Formula; observed; Functional; Result
B33 ZrNi; formation enthalpy = -101 kJ/mol (give or take 0.016, by direct synthesis calorimetry); revTPSS; formation energy -0.44 eV/atom
rock-salt ytterbium(II) sulfide; band gap = 1.0 eV (approximate); r2SCAN+rVV10; calculated energy gap 0.00 eV